DFT results

We ran r2SCAN meta-GGA on Ta2MoIr in Fm-3m and found that its plasma energy is 4.69 eV, its RMS Fermi velocity is 4.42 ×10⁵ m/s and its ρλ is 10.5 ×10⁻¹⁶ Ω m².

When ScRuAs in Ima2 is calculated with r2SCAN meta-GGA, the 4p orbital population per As atom (occupied states) is 3.7 and the centroid of the occupied As 4p PDOS (EF = 0) is -4.50 eV.

We ran r2SCAN meta-GGA on D023-ZrGa₃ in I4/mmm and found that its σ_abs/V for a small spherical nanoparticle in water at λ = 400–700 nm is 8.0 μm²/μm³ and its σ_abs/V for a small spherical nanoparticle in water at λ = 700–1350 nm is 3.8 μm²/μm³.

When Ca₃Ga₂Sb₄ in C2/c is calculated with HSE06 hybrid DFT, the calculated lowest direct bandgap is 0.38 eV, the calculated band gap with SOC is 0.19 eV and the calculated direct band gap with SOC is 0.29 eV.

We ran r2SCAN meta-GGA on Na₂CdOTe in P4/mmm and found that its electron DOS effective mass is 0.18 m_e, its electron effective density of states (Nc) at 300 K is 1.9e+18 cm⁻³, its hole effective mass mh* is 1.0 m_e, its effective hole mass for density of states calculations is 4.3 m_e, its valence band effective density of states Nv at 300 K is 2.2e+20 cm⁻³ and its energy spacing of the two uppermost valence bands is 0.09 eV.

We ran r2SCAN meta-GGA on ZrCuZn in Immm and found that its plasma energy is 4.77 eV, its RMS Fermi velocity is 5.09 ×10⁵ m/s, its ρλ is 11.5 ×10⁻¹⁶ Ω m², its smallest intraband plasma frequency is 2.93 eV, its maximum Drude plasma frequency is 7.10 eV and its figure of merit ρλ along the optimal transport axis is 5.48 ×10⁻¹⁶ Ω m².

When LaY₁₅O₂₄ in C2 is calculated with r2SCAN meta-GGA, the 2p orbital population per O atom (occupied states) is 4.9 and the occupied O 2p band centre relative to the VBM is -1.35 eV.

When KNbCl₆ in C2/c is calculated with r2SCAN+rVV10, the effective mass of electrons is 3.20 m_e.

We ran r2SCAN meta-GGA on CuZnSb₂ in Amm2 and found that its imaginary part of the interband dielectric function at 0.5 eV is 37, its imaginary part of the interband dielectric function at 0.75 eV is 19, its imaginary part of the interband dielectric function at 1 eV is 13, its imaginary part of the interband dielectric function at 1.25 eV is 12, its imaginary part of the interband dielectric function at 1.5 eV is 14 and its imaginary part of the interband dielectric function at 2 eV is 10.

We ran r2SCAN+rVV10 on NbW₂Te₂Se₄ in P3m1 and found that its net magnetization is 0.09 Bohr magnetons per atom.

When Mg₇Pd₂In₂ in Immm is calculated with r2SCAN meta-GGA, the average net Bader charge per Mg atom is 1.40 e, the average net Bader charge per Pd atom is -3.34 e and the average net Bader charge per In atom is -1.57 e.

We ran HSE06 hybrid DFT on GeS in Cmcm and found that its calculated band gap Eg is 0.83 eV. As measured, GeS (Pnma) has a band gap of 1.7 eV (approximate value).

When ZnSbO₂Br in P2₁/m is calculated with r2SCAN+rVV10, the atomic volume is 18.6 Å³ per atom.

When PdAuGa2 in P21/m is calculated with r2SCAN meta-GGA, the Pd 4d contribution to N(EF) in states per eV per Pd atom is 0.20, the Au 5d contribution to N(EF) in states per eV per Au atom is 0.084, the Ga 4s contribution to N(EF) in states per eV per Ga atom is 0.089 and the Ga 4p contribution to N(EF) in states per eV per Ga atom is 0.26.

We ran r2SCAN meta-GGA on SrLaAg₂ in Fm3̄m and found that its B0 is 45 GPa.

We ran r2SCAN+rVV10 on Ag₂SbTe₅ in P1̄ and found that its Bader volume averaged over Ag sites is 23.4 Å^3, its Bader volume averaged over Sb sites is 26.4 Å^3 and its Bader volume averaged over Te sites is 31.6 Å^3.

We ran HSE06 hybrid DFT on NaLiZnS2 in P3m1 and found that its calculated band gap Eg is 3.07 eV. Experimentally, NaLiZnS2 (alloy, P-3m1) has a band gap of 3.41 eV (UV-Vis transmission).

We ran r2SCAN+rVV10 on HoTe₃ in Cmcm and found that its N(EF) with SOC is 0.24 per eV per atom.

We ran r2SCAN meta-GGA on L12 WCo₃ and found that its L* is 86, its color coordinate a* is 0.00, its b* is 1 and its metric chroma C*ab is 1.

We ran r2SCAN meta-GGA on Li₂UMo₂O₁₀ in P1̄ and found that its average net Bader charge per Li atom is 0.92 e, its average net Bader charge per U atom is 3.10 e, its average net Bader charge per Mo atom is 2.75 e and its average net Bader charge per O atom is -1.04 e.

When Ca7Pt2Au2 in Imm2 is calculated with r2SCAN meta-GGA, the 5d orbital population per Pt atom (occupied states) is 9.5, the centroid of the occupied Pt 5d PDOS (EF = 0) is -3.00 eV, the 5d orbital population per Au atom (occupied states) is 9.9 and the centroid of the occupied Au 5d PDOS (EF = 0) is -4.91 eV.

We ran r2SCAN meta-GGA on CoNiIr in Imm2 and found that its absolute value of the nuclear quadrupole coupling constant of nickel is 9.26 MHz and its Ni NQR frequency ν_NQR (highest line) is 4.64 MHz.

When Zn₂ZrF₈ in C2/m is calculated with r2SCAN meta-GGA, the K/μ is 2.82, the longitudinal sound velocity is 4.89 km/s, the shear wave velocity is 2.40 km/s, the mean sound speed is 2.69 km/s, the T_Debye is 344 K and the minimum phonon thermal conductivity is 0.99 W m⁻¹ K⁻¹.

We ran r2SCAN meta-GGA on Y₂PtZn in Fm3̄m and found that its calculated band gap Eg is 0.00 eV.

When C₇H₁₄BrNO in P1̄ is calculated with r2SCAN+rVV10 shifted to the HSE06 gap, the principal refractive index at 589 nm (24° from b) is 1.62, the index of refraction at 36° to the a-axis for a wavelength of 589 nm is 1.65 and the refractive index n for 589 nm light polarised at 29° to the c axis is 1.72.

When K₃PdO₂ in Pnnm is calculated with r2SCAN meta-GGA, the net magnetization is 0.00 Bohr magnetons per atom.

We ran r2SCAN meta-GGA on LiAg(BF₄)₂ in P3̄m1 and found that its formation energy per atom is -2.85 eV per atom.

We ran r2SCAN + SOC on TiO₂ in Pbcn and found that its valence-band spin splitting is 0.00 meV, its spin-splitting parameter α of the valence band is 0.00 eV Å, its conduction-electron spin splitting is 0.00 meV and its coefficient α of the linear-in-k spin splitting in the conduction band is 0.00 eV Å.

We ran r2SCAN meta-GGA on MgZn2-type KAg₂ and found that its wavelength at the reflectance minimum is 730 nm and its minimum reflectance of the dip is 48 %.

When RbKGeSe₂S in C2/m is calculated with r2SCAN+rVV10, the Vzz at the S nucleus is -14.7 ×10²¹ V/m², the η of the EFG at S is 0.48, the absolute value of the nuclear quadrupole coupling constant of sulfur is 24.6 MHz and the S NQR frequency ν_NQR (highest line) is 12.8 MHz.

We ran r2SCAN meta-GGA on SrInIrO6 in P-31c and found that its formation energy per atom is -1.50 eV per atom.

We ran r2SCAN meta-GGA on Na₄Y₃BiO₈ in R3̄m and found that its atomic volume is 14.1 Å³ per atom.